r2SCAN predicts that the potassium mercury titanium oxide K2HgTiO4 (Amm2, #38) has a ΔE_f of -1.97 eV atom⁻¹.
r2SCAN gives ullmannite-type PdSbS (P213) a ΔE_f of -0.45 eV atom⁻¹.
r2SCAN+rVV10 predicts that BaGa2Br5Cl (P2_12_12_1, #19) has a ΔE_f of -1.50 eV atom⁻¹.
r2SCAN predicts that the lithium neodymium titanium oxide LiNdTi2O6 (R3, #146) has a ΔE_f of -3.28 eV atom⁻¹.
r2SCAN gives NaSmGeS4 (P2_1, #4) a ΔE_f of -1.39 eV atom⁻¹.
r2SCAN+rVV10 gives Gd2SnS2Br4 (P-3m1, #164) a ΔE_f of -1.74 eV atom⁻¹.
PBE predicts that the potassium lithium tin telluride KLiSn4Te5 (I-4, #82) has a ΔE_f of -0.46 eV atom⁻¹.
rev-vdW-DF2 predicts that β-TiCl3 (P6_3/mcm, #193) has a ΔE_f of -1.80 eV atom⁻¹. Measurements on TiCl3 (phase not stated) find a formation enthalpy of -172.3 kcal/mol (298 K, reduction equilibria).
r2SCAN+rVV10 predicts that the cesium barium magnesium chloride Cs2BaMgCl6 (Fm-3m, #225) has a ΔE_f of -2.50 eV atom⁻¹.
r2SCAN predicts that Ag2HgSnS4 (I-42m) has a ΔE_f of -0.30 eV atom⁻¹.
r2SCAN predicts that Li2RhAu intermetallic (Pmm2, #25) (spin-restricted) has a ΔE_f of -0.29 eV atom⁻¹.
HSE06+D3 predicts that SbF3 (C2, #5) has a ΔE_f of -2.32 eV atom⁻¹. In the lab, SbF3 (Ama2) shows a formation enthalpy of -907 kJ/mol.
r2SCAN gives RuRh2Be intermetallic (P4/mmm, #123) a ΔE_f of -0.28 eV atom⁻¹.
r2SCAN+rVV10 predicts that 2H-MoSe2 (P6_3/mmc, #194) has a ΔE_f of -0.76 eV atom⁻¹. Experimentally, MoSe2 (P63/mmc) has a formation enthalpy of -234.2 kJ/mol (powder, 298.15 K, fluorine-combustion calorimetry).
HSE06 predicts that CuAuS (Cmcm) has a ΔE_f of -0.19 eV atom⁻¹.
r2SCAN predicts that Rh2SiP (P2_1/m, #11) has a ΔE_f of -0.81 eV atom⁻¹.